Compound	Space group	System	Functional	Remark	Result	expt.
TaPd5	Cmmm	+1.6% biaxial strain in the (010) plane	hybrid DFT (HSE06)	without LO-TO splitting	maximum zone-center phonon frequency (no LO-TO splitting) 212 1/cm	-
CaSc$_3$ intermetallic	#187	-	DFT (PBEsol)	-	DOS near E$_F$ (about ±0.2 eV) 1.796 states/eV per atom; average v$_F$ 1.290 10⁵ m/s; VRH shear modulus G 20.68 GPa; polycrystalline Young's modulus (Hill) 53.11 GPa; elastic constant C$_{11}$ 78.59 GPa; elastic constant C$_{12}$ 31.36 GPa	-
SrMg$_2$AsBi	#156	-	DFT (PBEsol)	-	lowest zone-center optical phonon frequency (negative if imaginary) 75.76 1/cm; average lattice thermal conductivity at 300 K 3.206 W/(m K); lattice thermal conductivity perpendicular to the c axis at 300 K 3.335 W/(m K); c-axis phonon thermal conductivity κ$_{ph}$ at T = 300 K 2.948 W/(m K); isotopically pure lattice thermal conductivity κ$_{pure}$ at 300 K, averaged over x, y and z 3.224 W/(m K)	-
NbMo$_2$Pt intermetallic	#123	-	DFT (PBEsol)	-	orientation-averaged ρλ product 5.454 10⁻¹⁶ Ω m²; basal-plane ρλ 5.701 10⁻¹⁶ Ω m²; ρλ figure of merit for c-axis transport 5.018 10⁻¹⁶ Ω m²; Voigt-Reuss-Hill Poisson ratio ν$_{VRH}$ 0.366	-
SiN	Pnnm	-	AFQMC	-	cohesive energy E$_c$ 5.778 eV atom⁻¹	-
BaCaAuGa	R3m	-	DFT (PBEsol)	without LO-TO splitting	maximum zone-center phonon frequency (no LO-TO splitting) 178 1/cm	-
Zn$_4$BeSe$_4$Te	#44	-	DFT (r2SCAN)	-	calculated minimum direct band gap 1.819 eV	-
Mg$_2$BrI$_3$	#6	+1.5% uniaxial deformation along [010]	DFT (LDA)	without LO-TO splitting	maximum zone-center phonon frequency (no LO-TO splitting) 275 1/cm	-
η-manganese(II) nitride	-	biaxially strained by +3% in the (001) plane	DFT (r2SCAN)	-	DOS near E$_F$ (about ±0.4 eV) 0.261 states/eV per atom; maximum zone-centre vibrational frequency of the computational cell 667.6 1/cm; largest atomic spin magnetic moment 3.644 Bohr magnetons; strain energy E$_s$ 17.65 meV/atom	unstrained Mn3N2 (I4/mmm): ordered moment = 3.4 μB (for Mn, 11 K, neutron powder diffraction)
BaMg$_2$Cu$_2$ intermetallic	#139	lattice fixed to that of CaMg$_2$Cu$_2$	MACE-MPA-0 (machine-learned potential)	-	lowest zone-center optical phonon frequency (negative if imaginary) 110.1 1/cm	-
WHfMoO₆	P1	-	hybrid DFT (HSE06)	not the ground state	E$_f$ -2.04 eV atom⁻¹	-
Sn3Ge	Fm-3m	-	DFT (LDA)	-	mean atomic volume 23.5 Å³ per atom	-